Computed values

Q: What does PET-OMat-S (machine-learned potential) give for NiIrCo3 in Cm, monoclinic?
A: The Voigt–Reuss–Hill shear modulus is 99.05 GPa, the polycrystalline Young's modulus (Hill) is 240.3 GPa, the ω_max(Γ) of the simulation cell is 235.0 cm^-1, the mixing energy relative to Ir4Ni and Co4Ni in the I4/m structure is 19.32 meV/atom, the Voigt-Reuss-Hill Poisson ratio ν_VRH is 0.213 and the aggregate compressional wave velocity V_P is 4.724 km/s.

Q: What does MS-B86bl give for AlNi7 in I4/mmm, tetragonal (biaxially strained by +0.75% in the (100) plane)?
A: The calculated energy gap is 0.00 eV.

Q: What does r2SCAN meta-GGA give for HgCu2SiSTe2Se in Cm, monoclinic (+3.6% shear deformation between [001] and [010])?
A: The mean nearest-neighbor separation is 2.373 Å, the shortest S–X distance (X in the first shell) is 2.138 Å and the longest S–neighbour distance in the first coordination sphere is 2.301 Å.

Q: What does PET-OMAD-S (machine-learned potential) give for Mg2SiGeSe6 in R3, rhombohedral?
A: The V/N is 21.5 Å³ per atom.

Q: What does HSE06 hybrid DFT give for SnZnTi6 in Pm-3, cubic (with the lattice vectors of Ti6ZnGa)?
A: The calculated energy gap is 0.00 eV.

Task: estimate the r2SCAN meta-GGA result for Zn2AgMgSe4 in I-42m, tetragonal (remark: doubtful: the average over energy may be far from the value at the Fermi level itself, and can even change the other way).
Answer: density of states within about 0.2 eV of the Fermi energy 0.588 states/eV per atom

Task: estimate the HSE06 hybrid DFT result for PtRhIrTi in Pmmm, orthorhombic (uniaxial strain ε = +3% along [100]) (remark: without LO-TO splitting).
Answer: highest-frequency Γ mode without LO–TO splitting 232 cm^-1

Task: estimate the PET-MAD-S 1.6 (machine-learned potential) result for Hg3CdMgS5 in R3m, rhombohedral (biaxially strained by -4.5% in the (10-10) plane).
Answer: lowest q = 0 optical phonon frequency ν_opt (minus sign if imaginary) 13.13 cm^-1

Task: estimate the DFT-LDA result for AlIn2Ca3 in Cmmm, orthorhombic.
Answer: density of states within about 0.2 eV of the Fermi energy 0.453 states/eV per atom

Task: estimate the DFT (PBEsol) result for SnCoMn2 in F-43m, cubic (biaxially strained by +1% in the (111) plane) (remark: doubtful).
Answer: V/N 13.1 Å³ per atom

Task: estimate the PET-OMAD-S (machine-learned potential) result for MgRbTeI in P3m1, trigonal (remark: without LO-TO splitting).
Answer: highest-frequency Γ mode without LO–TO splitting 265 cm^-1

Task: estimate the evGW@r2SCAN result for Cd4ZnSSe4 in Imm2, orthorhombic (+1.5% shear deformation between [100] and [010]).
Answer: calculated energy gap 1.73 eV

Q: What does PET-MAD-S 1.6 (machine-learned potential) give for TiSnO3 in P2_1/m, monoclinic (remark: without LO-TO splitting)?
A: The highest-frequency Γ mode without LO–TO splitting is 764 cm^-1.
When TiSnO3 (R-3) is measured, the highest zone-centre phonon is 706 cm⁻¹ (powder, 300 K, Raman).

Q: What does r2SCAN meta-GGA give for Sn7Ge4Si in P3m1, trigonal (remark: without LO-TO splitting)?
A: The highest-frequency Γ mode without LO–TO splitting is 323 cm^-1.

Q: What does AM05 give for ZnCd6S7 in R3m, rhombohedral (remark: doubtful: it includes the strain energy of another functional's geometry)?
A: The ΔH_f is -0.59 eV/atom.

Task: estimate the r2SCAN meta-GGA result for Cd2Pt4YCa3 in C2, monoclinic.
Answer: density of states within about 0.4 eV of the Fermi energy 0.415 states/eV per atom, ω_max(Γ) of the simulation cell 225.1 cm^-1 and mixing energy relative to Ca2Pt2Cd and Y2Pt2Cd in the Immm structure -1.560 meV/atom